First-principles data

- In4BSb5 [R3m, rhombohedral]: vdW-DF formation enthalpy 0.1 eV atom⁻¹
- SiGe9 [Cm, monoclinic]: PBE formation enthalpy 0.0 eV atom⁻¹
- SrCaRu2O6 [I-42m, tetragonal]: r²SCAN (remark: doubtful: it includes the strain energy of another functional's geometry) formation enthalpy -2.1 eV atom⁻¹
- CaZnCl4, sheet: PBEsol formation enthalpy -1.8 eV atom⁻¹
- Cd2SO [P4/mmm, tetragonal]: PBEsol formation enthalpy -0.6 eV atom⁻¹
- BaAl2TiO6 [Imm2, orthorhombic]: LDA (remark: doubtful: it includes the strain energy of another functional's geometry) formation enthalpy -3.2 eV atom⁻¹
- BiNbSi2 [P63mc, hexagonal]: r2SCAN+D3(BJ)-ATM formation enthalpy 0.7 eV atom⁻¹
- V5Mn5Si6 [P31m, trigonal]: MACE-MPA-0 (machine-learned potential) (remark: not the ground state) formation enthalpy -0.5 eV atom⁻¹
- In2Ga3AuAs6 [P3m1, trigonal]: PBE+D3(BJ) (remark: doubtful: it includes the strain energy of another functional's geometry) formation enthalpy -0.1 eV atom⁻¹
- PbTiO3 (lead titanate) [R3m, rhombohedral]: BLYP formation enthalpy -2.5 eV atom⁻¹; vs measured: PbTiO3 (P4mm): formation enthalpy -1195 kJ/mol (298 K)
- BaPbZr2O6 [P4/mmm, tetragonal]: PBEsol formation enthalpy -3.0 eV atom⁻¹
- rhombohedral copper scandium oxide: r²SCAN formation enthalpy -2.6 eV atom⁻¹
- FeRu [Pm-3m, cubic]: PET-OMat-S (machine-learned potential) formation enthalpy 0.2 eV atom⁻¹
- AgAlW2O8 [P2/c, monoclinic]: r²SCAN formation enthalpy -2.3 eV atom⁻¹
- SrBiNO2 [I4/mcm, tetragonal]: PBEsol formation enthalpy -1.0 eV atom⁻¹
- NaMgF3 [Cmcm]: SevenNet-l3i5 (machine-learned potential) formation enthalpy -3.2 eV atom⁻¹; vs measured: NaMgF3 (Pnma): formation enthalpy -1702 kJ/mol, or -3.527 eV/atom (powder, 298 K, precipitation calorimetry)
- AuInSe2 [P3m1]: PET-MAD-S 1.6 (machine-learned potential) formation enthalpy -0.3 eV atom⁻¹
- In2PSb [P3m1, trigonal]: PBE+D3 formation enthalpy -0.1 eV atom⁻¹
- cubic calcium titanate: PBE formation enthalpy -3.1 eV atom⁻¹; vs measured: CaTiO3 (β): formation enthalpy -1660.6 kJ/mol (298 K)
- HfZr3O8 [R-3m, rhombohedral]: r²SCAN formation enthalpy -3.8 eV atom⁻¹
- Sr3In3Si2TaO14 [P321, trigonal]: PBEsol formation enthalpy -2.6 eV atom⁻¹
- Pb2VReO6 [C2/m, monoclinic]: PBE+U formation enthalpy -1.9 eV atom⁻¹
- Pb2HfNbO6 [P4/mmm, tetragonal]: LDA formation enthalpy -2.6 eV atom⁻¹
- Ge4S3Te [R-3m]: PBEsol formation enthalpy -0.2 eV atom⁻¹
- delafossite AgInO2 [R-3m]: LDA formation enthalpy -1.3 eV atom⁻¹
- Hf3C2 [P63/mmc]: vdW-DF-C09 (remark: doubtful: it includes the strain energy of another functional's geometry) formation enthalpy -0.8 eV atom⁻¹
- Ge7C [P3m1]: PET-OMat-S (machine-learned potential) formation enthalpy 0.3 eV atom⁻¹
- RbRu2O6 [Fd-3m, cubic]: PBEsol (remark: doubtful) formation enthalpy -1.2 eV atom⁻¹
- BaSrHf2O6 [Imm2, orthorhombic]: MACE-MPA-0 (machine-learned potential) formation enthalpy -3.5 eV atom⁻¹
- RuCu3Al8 [C2, monoclinic]: PBE (remark: doubtful: it includes the strain energy of another functional's geometry) formation enthalpy -0.2 eV atom⁻¹
- In4AlP3Sb2 [Cm, monoclinic]: PBEsol formation enthalpy -0.2 eV atom⁻¹
- MoPtS4 [P2/m, monoclinic]: LDA formation enthalpy -0.6 eV atom⁻¹